Calculated properties

| crystal | symmetry | system | expt. | theory | remark | average volume per atom [A^3/atom] |
|---|---|---|---|---|---|---|
| LiFeI$_{4}$ | I$\bar{4}$, no. 82 | - | - | HISS | not the ground state | 42 |
| Zr$_{4}$Ge$_{2}$CN | P$\bar{3}$m1, no. 164 | - | - | OFR2 | - | 16 |
| Hf$_{4}$O$_{2}$AsTe | P$\bar{6}$m2, no. 187 | - | - | GGA-PBEsol | - | 16 |
| Nb$_{2}$NiSi$_{2}$ | Immm, no. 71 | - | - | r²SCAN | - | 14 |
| Ba2Ca2SbTe2Cl | I4/mmm | - | - | HSE | - | 38 |
| Cd$_{5}$S$_{2}$SeTe$_{2}$ | R3m, no. 160 | - | - | GGA-PBEsol | - | 29 |
| Zr$_{2}$AlIn | I4/mmm, no. 139 | - | - | GGA-PBEsol | - | 20 |
| TiRhPdCu | Pmmm, no. 47 | - | - | r²SCAN+D3(BJ)-ATM | - | 14 |
| In$_{2}$S$_{3}$ | Pbcn, no. 60 | - | In2S3 (R-3c): volume = 21.83 Å³/atom (diffraction) | GGA-PBEsol | - | 21 |
| NaK$_{3}$ZrSe$_{4}$ | P$\bar{4}$3m, no. 215 | - | - | WC | - | 49 |
| Cr$_{2}$Ni | Fd$\bar{3}$m, no. 227 | - | - | r²SCAN | - | 11 |
| In5GaTe4 | C2/m | - | - | GGA-PBEsol | - | 29 |
| Ca$_{3}$SeC$_{3}$ | P$\bar{6}$m2, no. 187 | - | - | r²SCAN | - | 19 |
| Ga$_{4}$NP$_{2}$As | Cm, no. 8 | +1.2% biaxial strain in the (001) plane | - | SevenNet-0 (machine-learned potential) | - | 20 |
| Ge$_{2}$SSe$_{3}$ | P$\bar{1}$, no. 2 | - | - | rev-vdW-DF2 | - | 23 |
| TiClI$_{3}$ | P6$_{3}$mc, no. 186 | at 1.5 GPa | - | MACE-MPA-0+D3(BJ) (machine-learned potential) | - | 36 |
| Rh$_{3}$Zn$_{2}$In | P4/mmm, no. 123 | - | - | r²SCAN | - | 14 |
| TiCu$_{2}$Sb | P4/mmm, no. 123 | - | - | HSE | - | 15 |
| Cr3Si-type Ti$_{3}$Pt | - | - | volume = 15.91 Å³/atom (diffraction) | EAM (force field) | - | 17 |
| CaBi$_{2}$HfO$_{6}$ | R3, no. 146 | - | - | r²SCAN | - | 15 |
| Sr6SnPbNF | F-43m | - | - | B3LYP | - | 30 |
| HfZr4VN6 | P3m1 | - | - | N12 | not the ground state; doubtful | 11 |
| TiNbMg | Imm2, no. 44 | - | - | r²SCAN | - | 18 |
| Pb$_{2}$Nb$_{2}$O$_{7}$ | Cmc2$_{1}$, no. 36 | - | - | r²SCAN | - | 14 |